DFT results

crystal & symmetry & system & theory & remark & atomic volume [A^3/atom] & experimental value \\
\hline
Mg$_{3}$Hg$_{3}$Se$_{4}$Te$_{2}$ & P3m1 & at a pressure of 3 GPa & WC & - & 28.3 & - \\
CH$_{4}$N$_{2}$S & P2$_{1}$2$_{1}$2 & at a pressure of 0.5 GPa & r²SCAN+D3(BJ) & - & 10.2 & - \\
KLiNb$_{2}$Se$_{6}$ (potassium lithium niobium selenide) & R3 & - & DFT-r2SCAN & - & 29.5 & - \\
BaSrRu$_{2}$O$_{6}$ (barium strontium ruthenium oxide) & P3m1 & - & SevenNet-0 (machine-learned potential) & - & 15.0 & - \\
intermetallic NiPtCuAl$_{3}$ & Pmm2 & at a pressure of 2.5 GPa & SG4 & - & 15.5 & - \\
intermetallic CoPtAl$_{6}$ & R3m & - & SevenNet-0 (machine-learned potential) & - & 15.4 & - \\
SrCu$_{6}$F$_{8}$ (strontium copper fluoride) & R$\bar{3}$ & biaxially strained by +1.5% in the (0001) plane & MACE-MPA-0 (machine-learned potential) & - & 13.2 & - \\
Ag$_{2}$F$_{6}$U & P$\bar{6}$2m & - & DFT-r2SCAN & - & 13.8 & - \\
LaPd$_{2}$GeSb & P4/nmm & - & DFT-r2SCAN & - & 21.1 & - \\
ZnGa$_{2}$SSe$_{3}$ & P1 & - & DFT-PBEsol & - & 22.9 & - \\
Al2SeS & P21/m & - & PET-OMAD-S+D3(BJ) (machine-learned potential) & - & 21.9 & - \\
C4H5N3O2 & P1 & - & r²SCAN+D4 & - & 9.3 & volume = 9.69 Å³/atom (105 K, diffraction) \\
ordered V$_{3}$Al$_{0.5}$Ga$_{0.5}$ & P$\bar{4}$m2 & biaxially strained by -1.5% in the (001) plane & PET-OMat-S (machine-learned potential) & - & 13.6 & - \\
Hf2Mg2C & R-3m & - & PET-MAD-S 1.6 (machine-learned potential) & - & 19.9 & - \\
intermetallic MgRh$_{4}$ZnGa$_{2}$ & P4/mmm & P4/mmm atomic arrangement with 100% mixed pairs & DFT-r2SCAN & - & 13.6 & - \\
BaHfP$_{2}$ (barium hafnium phosphide) & R$\bar{3}$m & - & rev-vdW-DF2 & - & 24.6 & - \\
D019 Ni$_{3}$In & - & at a pressure of 4 GPa & SevenNet-0 (machine-learned potential) & - & 12.7 & - \\
C$_{2}$H$_{6}$Br$_{5}$SeTa & Cmc2$_{1}$ & biaxially strained by +1.6% in the (100) plane & rVV10 & - & 20.1 & - \\
ScHfPt$_{4}$Si$_{2}$ (scandium hafnium platinum silicide) & Amm2 & - & SevenNet-0 (machine-learned potential) & - & 16.2 & - \\
C$_{19}$Cr$_{2}$Fe$_{3}$O$_{19}$Sb$_{2}$ & P$\bar{1}$ & -2% axial strain in the [010] direction & r²SCAN+rVV10 & - & 15.1 & unstrained C19Cr2Fe3O19Sb2 (P-1): volume = 16.67 Å³/atom (293 K, diffraction) \\
intermetallic Ir$_{3}$CuAl$_{6}$ & P3m1 & biaxially strained by +2% in the (0001) plane & DFT-PBEsol & - & 15.8 & - \\
Ge2Bi2S2Te3 & R3m & -1.6% biaxial strain in the (0001) plane & r²SCAN+rVV10 & - & 27.9 & - \\
SnGe & Amm2 & - & GFN1-xTB (tight binding) & - & 20.2 & - \\
cubic CaVO$_{3}$ & - & - & PET-OMat-S (machine-learned potential) & - & 11.4 & - \\
C$_{12}$H$_{12}$S$_{4}$ & P2$_{1}$/c & at a pressure of 8 GPa & DFT (LDA) & doubtful: the cell isn't fully relaxed & 7.5 & C12H12S4 (P21/c) at ambient pressure: volume = 10.66 Å³/atom (296 K, diffraction) \\
BaAsF & Cmcm & - & DFT-r2SCAN & - & 24.1 & - \\
CdMgSTe & I-4m2 & - & DFT-r2SCAN & - & 23.4 & - \\
intermetallic YCu & Cmcm & - & optB88-vdW & - & 21.6 & - \\
C$_{26}$H$_{18}$Se$_{2}$ & P$\bar{1}$ & at a pressure of 4 GPa & HSE06+D3 & - & 8.8 & C26H18Se2 (P-1) at ambient pressure: volume = 11.06 Å³/atom (292 K, diffraction) \\
intermetallic AgIn$_{8}$ & I4/mmm & at a pressure of 2 GPa & SCAN+rVV10 & - & 23.3 & - \\
Ta$_{2}$RuSi$_{2}$ (tantalum ruthenium silicide) & P4/mbm & - & TM & - & 14.8 & - \\
intermetallic V$_{4}$Mo$_{3}$Ru$_{2}$ & P$\bar{3}$m1 & at a pressure of 8 GPa & SOGGA & - & 13.3 & - \\